Within rev-vdW-DF2, BaGeF4 in P4/nmm is found to have a conduction-band effective mass of 0.69 m_e. CoAgCu3 in I4mm (+0.8% isotropic strain within the (001) plane) was studied in PET-OMat-S (machine-learned potential), where its strain energy Es equals 0.530 meV per atom and its average in-plane stress (tensile positive) equals 0.794 GPa. Within HSE06@PBE, an atomically thin sheet of Hf2SSe3 (isotropic in-plane strain of +3%) is found to have a VBM depth below vacuum of 6.44 eV. NbTi3O8 in C2/m (+2.4% uniaxial strain along [100]) was studied in LDA, where its total magnetic moment per atom equals 0.00 Bohr magnetons per atom. PbGe3 in P-6m2 was studied in PBE, where its ΔHf equals 0.18 eV atom⁻¹. CaSnZnO3 in P4mm was studied in rev-vdW-DF2, where its a equals 3.941 angstrom, its unit-cell parameter c equals 12.05 angstrom, its crystallographic density Dx equals 4.827 g/cm^3 and its nearest-neighbor distance averaged over all atoms equals 2.133 angstrom. W2CrN3 in P-6m2 was studied in SevenNet-l3i5 (machine-learned potential) (remark: not the ground state), where its minimum optical phonon frequency ω_min at the Γ point (imaginary modes negative) equals -55.70 cm^-1. Within WC, BaCaZr2O6 in P4/mmm (remark: doubtful: it includes the strain energy of another functional's geometry) is found to have a ΔHf of -3.42 eV atom⁻¹. Within r2SCAN, SrCaSn2O6 in P4/mmm is found to have a cell volume per atom of 13.2 Å3/atom. Within PBEsol, rutile titanium dioxide in P42/mnm (-0.5% isotropic strain within the (001) plane) is found to have a minimum optical phonon frequency ω_min at the Γ point (imaginary modes negative) of 86.83 cm^-1, a mean high-frequency relative permittivity of 7.984 and a n∞ (orientational average) of 2.825. Experimentally, unstrained TiO2 (rutile, P42/mnm) has an electronic permittivity of 7.37 (weighted mean over directions) and a refractive index of 2.7 (in air). Within PBEsol, FePt in Pm-3m (remark: not the ground state; without LO-TO splitting) is found to have a highest Γ-point phonon frequency of 170 cm^-1. Within PBE, CdZnSSe in P3m1 is found to have an orientationally averaged effective hole mass (harmonic average) of 0.307 m_e. zincblende tin carbide was studied in PBEsol, where its a equals 5.032 angstrom, its crystallographic density Dx equals 6.813 g/cm^3, its nearest-neighbor distance averaged over all atoms equals 2.179 angstrom, its shortest C nearest-neighbour distance equals 2.179 angstrom and its maximum first-shell bond length around carbon equals 2.179 angstrom. Within PBEsol, CdHgSeTe in P3m1 (uniaxial strain ε = -1% along [0001]) is found to have an a of 4.475 angstrom, a unit-cell parameter c of 7.227 angstrom, a crystallographic density Dx of 6.884 g/cm^3, a nearest-neighbor distance averaged over all atoms of 2.695 angstrom, a shortest Hg nearest-neighbour distance of 2.659 angstrom and a maximum first-shell bond length around mercury of 2.778 angstrom. SnCdGe2N4 in Cm was studied in PBEsol (remark: doubtful: the gap is so narrow that the bands may be inverted), where its orientationally averaged effective hole mass (harmonic average) equals 0.780 m_e. Within SevenNet-l3i5 (machine-learned potential), ZnGa2Se2Te2 in C2 is found to have a bulk modulus B of 32 GPa. Within PBEsol, YNbN2S in P-6m2 (+0.5% uniaxial strain along [0001]) is found to have a cell volume per atom of 14.6 Å3/atom. rocksalt indium nitride in Fm-3m was studied in r2SCAN, where its cell volume per atom equals 12.7 Å3/atom. Experiment gives InN (P63mc) a volume of 15.39 Å³/atom (diffraction). Within PBE, ScGaN2 in R-3m is found to have a crystallographic density Dx of 5.586 g/cm^3, a nearest-neighbor distance averaged over all atoms of 2.186 angstrom, an a of 3.138 angstrom, a unit-cell parameter c of 14.93 angstrom and an average nearest-neighbor distance at the 6-coordinate Ga site of 2.174 angstrom. L12 PtFe3 was studied in PBEsol, where its theoretical energy gap equals 0.00 eV. ScAgSTe in Pmm2 was studied in PBEsol, where its cell volume per atom equals 22.2 Å3/atom. inverse spinel MgGa2O4 in Imma (+1.5% uniaxial strain along [001]) was studied in PBEsol, where its maximum first-shell bond length around magnesium equals 2.082 angstrom and its avg. transverse strain εT equals -0.506 %. Within PBE, Au2AgPd in P-6m2 is found to have a theoretical energy gap of 0.00 eV. Within MACE-MPA-0 (machine-learned potential), SnGe6Pb in Pm is found to have an arithmetic mean of the Voigt and Reuss shear moduli of 23.30 GPa and a polycrystalline Young's modulus (Hill) of 60.98 GPa.